Computed values

1. ZnGeC (P1): r²SCAN formation energy 0.1 eV per atom
2. Hf2NiGe (P2_1/m): r2SCAN+DMFT at 600 K with a fixed double counting, paramagnetic calculated paramagnetic-phase band gap from dynamical mean-field theory 0.0 eV, correlation-induced mass enhancement calculated with DMFT 1.05, Sommerfeld coefficient γ per formula unit from DMFT 6.1 mJ/(mol K²), largest equal-time local moment ⟨m_z²⟩^(1/2) from dynamical mean-field theory (DMFT) 1.04 μB, largest long-lived local moment along one axis in paramagnetic DMFT 0.05 μB
3. Ti5C2S (Pmmn): r²SCAN density 4.50 g/cm^3, energy above the convex hull of competing phases 94 meV atom⁻¹, atomisation energy per atom 6.12 eV per atom, density of states at the Fermi level 0.66 per eV per atom
4. LiCa3IrO6 (R-3c): HSE calculated minimum vertical gap between the valence and conduction bands 1.48 eV
5. MnHfTi4N5 (P4/nmm), double counting: fixed, bands: pbesol, kelvin: 600: PBEsol+DMFT at 600 K with a fixed double counting magnetic-ion share of the DMFT DOS at the gap edge where that share is smaller (0 if gapless or if a wide band sets the gap) 0.00 %
6. FeIr3 (Pm-3m): r²SCAN net spin moment 0.0 μB/atom
7. lithium niobate-type MgGeO3: r²SCAN formation energy -2.3 eV per atom [measured: MgGeO3 (phase not stated): formation enthalpy = -1208.3 kJ/mol (298 K)]
8. Ba2Fe3O7 (P-42_1m): r²SCAN modulus of rigidity 24 GPa, E-modulus 65 GPa
9. GdRu3B2 (P6/mmm): r²SCAN average volume per atom 13 Å³ per atom [measured: volume = 13.17 Å³/atom (diffraction)]
10. YSc2Ge (P2_1/c): r²SCAN density 4.40 g/cm^3, energy above the convex hull of competing phases 32 meV atom⁻¹, atomisation energy per atom 4.62 eV per atom, density of states at the Fermi level 0.63 per eV per atom
11. ReBr2Cl2 (Cmmm): r2SCAN+rVV10 formation energy -0.6 eV per atom
12. CsCl-type VRu, without spin polarization: r²SCAN modulus of rigidity 86.2 GPa, E-modulus 234 GPa
13. HfNb2O5 (P-1): r²SCAN density 6.57 g/cm^3, energy above the convex hull of competing phases 46 meV atom⁻¹, atomisation energy per atom 7.18 eV per atom
14. Co2Rh4Be3Al2 (I4/mmm): r²SCAN modulus of rigidity 115 GPa, E-modulus 292 GPa
15. NbRuS4 (P-1): r2SCAN+rVV10 average volume per atom 17 Å³ per atom
16. BeB4C2N2 (Pnma): r²SCAN bulk modulus K 169 GPa
17. NaSrOsSiO6 (F-43m): HSE formation energy -2.0 eV per atom
18. CS2 (P4_2/nmc): vdW-DF-cx formation energy 0.7 eV per atom
19. YZr2Te3 (Imm2): r2SCAN+rVV10 (remark: the magnetic order is undecided) largest atom-resolved magnetic moment 0.17 μB, saturation magnetic polarisation Js 0.04 T, absolute spin polarisation at the Fermi level 21 %, E(lowest non-FM order) − E(FM) 1 meV per magnetic atom
20. Ag2TiWO6 (C2/c), without spin polarization: r²SCAN calculated minimum vertical gap between the valence and conduction bands 2.46 eV
21. Tb2Ru2O7 (Fd-3m): r²SCAN energy gain of the most stable altermagnetic configuration over the lowest non-altermagnetic one 0.0 meV per magnetic atom
22. CuScF6 (Cm): r2SCAN+U density 2.62 g/cm^3, energy above the convex hull of competing phases 38 meV atom⁻¹
23. NiMnHTeO6 (P2_1): r2SCAN+U density 5.68 g/cm^3
24. VAs (P6_3/mmc): r2SCAN+rVV10 average volume per atom 16 Å³ per atom